Crystal  Space group  System  Method  Remark  Result  experimental value
NiAs-type PtSn  P63/mmc  -  OFR2  -  energy of formation -0.60 eV/atom  formation enthalpy -117 kJ/mol (give or take 0.022, at 298 K, by direct calorimetry)
Heusler Ni2TiIn  -  -  MS2  -  spin moment of Ni 0.04 μB; spin moment of Ti 0.04 μB  -
rock-salt rubidium bromide  Fm-3m, #225  -  B3LYP  of the electrons alone, at long wavelengths  refractive index 1.52; birefringence 0.000  refractive index 1.5528 (NaCl structure, at 589 nm, 298 K)
half-Heusler ZrNiSn  F-43m  -  HSEsol  -  energy of formation -0.85 eV/atom  -
trieuropium tetrasulfide  I-43d, #220  -  PBEsol  -  lattice constant a 8.400 Å  a = 8.527 Å (Th3P4 type)
Mo5Ge3  P63/mcm  -  HSE06  -  spin moment of Mo 0.44 μB  -
rock-salt SnTe  Fm-3m  -  PBE  -  energy of formation -0.29 eV/atom  formation enthalpy -60.6 kJ/mol (give or take 0.043, at 298 K, by mass spectrometry of the vapour)
EuCd2P2  P-3m1, #164  -  AM05  -  lattice constant a 4.285 Å; lattice constant c 6.917 Å  a = 4.325, c = 7.177 Å (trigonal CaAl2Si2-type, 298 K, XRD)
YCd4O(BO3)3  Cm, #8  -  rev-vdW-DF2  -  energy of formation -2.15 eV/atom  -
MnPd  Pm-3m  -  r²SCAN+D3  in its own antiferromagnetic order  net moment 0.00 μB/atom  -
niobium iron antimonide half-Heusler  -  -  MS2  -  longitudinal speed of sound 5.87 km/s; transverse speed of sound 3.22 km/s; Debye temperature 412 K  Debye temperature 375 K (polycrystal, calorimetric, C/T vs T² fit below 11 K)
zinc-blende CuCl  F-43m  on the r2SCAN structure  HSE06  -  calculated least direct gap 2.41 eV  band gap 3.4 eV (zincblende)
klockmannite CuSe  P63/mmc  -  rVV10  -  energy of formation -0.10 eV/atom  formation enthalpy -39.5 kJ/mol, or -0.205 eV/atom (298 K)
olivine lithium iron(II) phosphate  -  -  r²SCAN+U  -  energy of formation -2.36 eV/atom  formation enthalpy -1616 kJ/mol, or -2.393 eV/atom (high-temperature drop calorimetry)
1T-VSe2  P-3m1  -  SCAN  -  spin moment of V 1.27 μB  -
FeV2O4  Fd-3m, #227  -  LDA  -  lattice constant a 8.132 Å  a = 8.454 Å (cubic spinel, 298 K)